Benchmark for SrN2 (I4/mmm)

### Bulk modulus
| source | value | notes |
|---|---|---|
| LDA | 90 GPa | calculated |
| r2SCAN | 75 GPa | calculated |
| PBEsol | 79.16 GPa | calculated |
| r2SCAN+rVV10 | 78 GPa | calculated |
| PET-OMAD-S (machine-learned potential) | 78.01 GPa | calculated |
| experiment | 78 GPa | 298 K, synchrotron powder XRD in a diamond-anvil cell |

### Lattice constant c
| source | value | notes |
|---|---|---|
| PBE | 6.302 Å | calculated |
| r2SCAN | 6.287 Å | calculated |
| PBEsol | 6.228 Å | calculated |
| experiment | 6.296 Å | 298 K, powder X-ray diffraction |

### Lattice constant a
| source | value | notes |
|---|---|---|
| PBE | 3.85 Å | calculated |
| r2SCAN | 3.81 Å | calculated |
| PBEsol | 3.776 Å | calculated |
| experiment | 3.805 Å | 298 K, powder X-ray diffraction |